Simulation summary

In experiments on MnS (F-43m), the volume is 21.95 Å³/atom (diffraction). DFT (PBEsol) gives MnS (Cmc2₁) a mean atomic volume of 19.3 Å3/atom.